Simulation summary

According to AM05, ordered W0.5Mo0.5Se2 (C2/m, no. 12) has a calculated minimum vertical band gap of 1.185 eV. Measurements on W0.5Mo0.5Se2 (alloy, P63/mmc) find a smallest direct gap of 1.56 eV (optical absorption at room temperature).
At the DFT-LDA level, the (0001) surface of 4H-Ge (P63/mmc) (13.3 Å film, hydrogen-capped) (remark: doubtful: the gap is so narrow that the bands may be crossed or inverted) shows a calculated minimum vertical band gap of 0.053 eV.
According to HSE, the (110) surface of zinc-blende CdTe (F-43m) (7.0 Å film) has a calculated minimum vertical band gap of 2.329 eV. Experimentally, bulk CdTe (F-43m) has a band gap of 1.5 eV (bulk).
According to GGA-PBEsol, the (010) face of HfAgRbTe3 (P2_1/m, no. 11) (8.3 Å film) has a calculated minimum vertical band gap of 1.246 eV.
According to HSE06@PBE, ordered Sn0.5Si0.5C (R3m, no. 160) has a calculated minimum vertical band gap of 3.063 eV.
At the PBE0@PBE level, the (110) face of chalcopyrite ZnGeP2 (5.8 Å film) shows a calculated minimum vertical band gap of 1.525 eV. Experiment gives bulk ZnGeP2 (chalcopyrite, I-42d) a smallest direct gap of 2.37 eV (298 K).
According to GGA-PBEsol, HfSiC2 (R3m, no. 160) has a calculated minimum vertical band gap of 1.197 eV.
At the HSE06@PBE level, the (001) face of BaSiN2 (Cmce, no. 64) (7.6 Å film) shows a calculated minimum vertical band gap of 2.997 eV. When bulk BaSiN2 (Cmce) is measured, the optical gap is 4.1 eV (roughly, at an unstated temperature).